DFT results

TASK predicts that NaAg₃ZrSe₄ [No. 215] (under biaxial strain of +1% in the (111) plane) has a calculated band gap of 2.54 eV.
HSE06 gives B2NP [Pmn21] a calculated band gap of 1.08 eV.
QSGW gives AlSiP [P3m1] a calculated band gap of 1.84 eV.
PBEsol gives monoclinic copper germanium sulfide (under uniaxial strain of -0.8% in the [001] direction) (remark: doubtful: the gap is so narrow that the bands may be crossed or inverted) a calculated band gap of 0.13 eV. As measured, unstrained Cu2GeS3 (Cc) has a band gap of 1.59 eV (exciton photoluminescence).
AM05 predicts that Sc₂HfNbO [No. 123] has a calculated band gap of 0.00 eV.
r2SCAN predicts that Zr3N2 [R3m] has a calculated band gap of 0.00 eV.
optB88-vdW gives tin sesquisulfide [No. 164] a calculated band gap of 0.00 eV. When Sn2S3 (Pnma) is measured, the band gap is 1.09 eV.
WC gives Cu₂TlGaSe₄ [No. 121] a calculated band gap of 0.00 eV.